compound	symmetry	case	theory	atomic volume [Å³/atom]	measured
Zr$_{2}$ScN$_{3}$	P-3m1	-	DFT-HSE06	11.7	-
GaZn$_{2}$AuY	I-4m2	-	DFT (LDA)	17.5	-
cubic rubidium fluorosilicate	-	-	DFT-HSE06	17.2	-
In4AlSb5	I-4m2	-	DFT-PBEsol	33.5	-
Al$_{4}$In$_{4}$P$_{3}$As$_{5}$	Cm	-	DFT-r2SCAN	24.5	-
Ni3RhZr8	P422	-	DFT-r2SCAN	18.6	-
BaFe2C2	I4/mmm	-	MS1	13.8	-
Mg2HgZnTe4	Pmm2	+0.8% biaxial strain in the (100) plane	DFT-r2SCAN	33.1	-
HfSnS4	P3m1	+0.75% biaxial strain in the (0001) plane	vdW-DF-C09	22.5	-
Li2CuBi	Cmcm	-	DFT-r2SCAN	19.9	-
SnTaTi$_{2}$	Fm-3m	-	DFT-r2SCAN	17.7	-
CuAl2-type NiTa$_{2}$	-	-1.5% (001) biaxial strain	r²SCAN+SOC	15.1	unstrained NiTa2 (I4/mcm): volume 15.55 Å³/atom (diffraction)